Benchmark for CePd2Si2 (I4/mmm)

### Band gap
| source | value | notes |
|---|---|---|
| N12 | 0.00 eV | calculated |
| HISS | 0.00 eV | calculated |
| HSE06 hybrid DFT | 0.00 eV | calculated |
| LAK | 0.00 eV | calculated |
| r2SCAN meta-GGA | 0.00 eV | calculated |
| PW91 | 0.00 eV | calculated |
| PBEsol+SOC | 0.00 eV | calculated |
| GGA-PBEsol | 0.00 eV | calculated |
| LDA (VWN) | 0.00 eV | calculated |
| PBE+U | 0.00 eV | calculated |
| expt. | 0 eV | a metal, no gap |

### Lattice constant a
| source | value | notes |
|---|---|---|
| GGA-PBEsol | 4.132 Å | calculated |
| expt. | 4.239 Å | 293 K, neutron powder diffraction |
| expt. | 4.24 Å | ThCr2Si2 type |
| expt. | 4.237 Å | ThCr2Si2 type, powder diffraction |
| expt. | 4.221 Å | 4.2 K, neutron powder diffraction |

### Lattice constant c
| source | value | notes |
|---|---|---|
| GGA-PBEsol | 9.99 Å | calculated |
| expt. | 9.889 Å | 293 K, neutron powder diffraction |